Computed values

* RhAuZr in I4mm: hybrid DFT (HSE06) calculated band gap 0.00 eV
* zinc-blende beryllium oxide: DFT (r2SCAN) calculated band gap 7.79 eV; vs measured: BeO (wurtzite, P63mc): band gap 10.6 eV
* Pd2Sc3Mg in P4/mmm: hybrid DFT (HSE06) calculated band gap 0.00 eV
* Si7C in Pmm2, on the lattice of Ge7C: hybrid DFT (HSE06) calculated band gap 0.42 eV
* Zr2Te3SeCl4 in Cm: rVV10 (remark: doubtful: the gap is so narrow that the bands may be crossed or inverted) calculated band gap 0.10 eV
* Zn2Pb3S5 in R3m: r2SCAN+rVV10+SOC calculated band gap 0.98 eV
* Pd3NiLa2As4 in C222: DFT-PBEsol calculated band gap 0.00 eV
* Ta2ZrCN2 in I4mm: DFT (LDA) calculated band gap 0.00 eV
* TaZrSi in I4/mmm: HISS calculated band gap 0.00 eV
* RaBi2O6 in P-31m: DFT-PBEsol calculated band gap 1.34 eV
* CuInSn in P63mc: LDA (VWN) calculated band gap 0.00 eV
* NbK2F4 in I4/mmm: hybrid DFT (HSE06) (remark: doubtful: it relaxed to a cell whose proportions differ from the given one's by over 8%) calculated band gap 0.00 eV
* CuTi2 in Fmmm: DFT-PBEsol calculated band gap 0.00 eV
* Ga2In2AsP2Sb in P2, at 2 GPa: mBJ calculated band gap 0.81 eV
* Ga4P3Sb in P-43m: hybrid DFT (HSE06) calculated band gap 1.10 eV
* PoGa2S4 in I4/m, +2.4% biaxial strain in the (001) plane: r2SCAN+rVV10 calculated band gap 1.96 eV
* NiAs-type SnAu, +1% uniaxial strain along [11-20]: hybrid DFT (HSE06) calculated band gap 0.00 eV; vs measured: unstrained SnAu (B8_1, P63/mmc): band gap 0 eV (a metal, no gap)
* AlB2-type zirconium diboride, +6.75% shear strain between [11-20] and [1-100]: hybrid DFT (HSE06) calculated band gap 0.00 eV
* CsCl-type TiBe: hybrid DFT (HSE06) calculated band gap 0.00 eV
* tetragonal perovskite strontium hafnate, -0.75% biaxial strain in the (110) plane: DFT (r2SCAN) calculated band gap 4.71 eV; vs measured: unstrained SrHfO3 (cubic perovskite, Pm-3m): band gap 6.1 eV
* CaPbF4 in P4/mmm: DFT-PBEsol calculated band gap 4.33 eV
* Ni2Ge in P63/mmc, +2% biaxial strain in the (0001) plane: DFT (r2SCAN) calculated band gap 0.00 eV
* Cd3AsBr2Cl in Pm, on the lattice of Cd3SbBr2Cl: hybrid DFT (HSE06) calculated band gap 1.69 eV
* Al3P2As in C2/m, on the lattice of Ga3P2As: hybrid DFT (HSE06) calculated band gap 0.90 eV